First-principles data

With RPBE, we obtain for a Sn-on-Ge substitution (SnGe) (site 5 of 9) in Ge$_3$Si (space group P3m1) (1 in 27) (remark: doubtful: it includes the strain energy of another functional's geometry) a substitution energy of 0.29 eV.
With MACE-MPA-0+D3(BJ) (machine-learned potential), we obtain for Zn$_2$GaAl$_3$O$_8$ (space group R$\bar{3}$m) a shear modulus (Hill average) of 92.86 GPa, a Young's modulus (Hill average) of 240.5 GPa, an elastic constant C11 of 340.4 GPa, an elastic constant C12 of 130.4 GPa, an elastic constant C13 of 112.6 GPa and an elastic constant C33 of 370.1 GPa.
Calculations on a sheet of SnO (space group Pmn2$_1$) (4 layers) with PBE+D3(BJ) yield a mean distance to the nearest neighbour of 2.153 Å, a height between the outermost atoms of 19.96 Å and a mean spacing of the layers of 5.758 Å.
Calculations on Co$_2$AlFe (space group P4/mmm) with EAM (force field) yield a volume of 12.1 Å³ per atom.
With PBEsol, we obtain for a (001) film of SrO (about 13 Å thick, with Mn for the outermost Sr) an electron affinity of 4.45 eV.
Calculations on a sheet of gamma-InSe (1 layer) with LDA yield an electron affinity of 4.75 eV. Experimentally, InSe (layered, R3m) has an electron affinity of 4.45 eV (few layers).
Calculations on Nb (space group Im-3m) with PBE yield a lattice constant a of 3.310 Å. When it is measured, a = 3.3 Å (body-centred cubic, 300 K, X-ray diffraction).
Calculations on the (100) surface of HfZrO4 (space group I-4m2) (6.0 Å film) with HSE06@PBE yield an electron affinity of 2.13 eV.
With PBE, we obtain for zinc blende GaAs (110) (space group F$\bar{4}$3m) (12.2 Å film) a surface energy of 0.56 J/m². Experimentally, it has a surface energy of 0.86 J/m² (zinc-blende, (110) face).
Calculations on Ga$_4$Te$_2$SeS (space group Pm) with PET-OMAD-S+D3(BJ) (machine-learned potential) yield a formation energy of -0.41 eV per atom.
With r2SCAN, we obtain for In substituting for Ir in TiIrO4 (space group Cmmm) (1 in 4) a lattice constant a of 6.496 Å, a lattice constant b of 6.515 Å, a lattice constant c of 3.073 Å, a mean distance from the doped site to its 6 nearest neighbours of 2.116 Å and a change in volume per atom of 2.262 %.
With HSE06@PBE, we obtain for a sheet of CdCl$_2$ (space group R$\bar{3}$m) (3 layers) a calculated smallest direct gap of 5.005 eV. In the lab, bulk CdCl2 (R-3m) shows a band gap of 6.4 eV (single crystal, near-normal-incidence reflectance).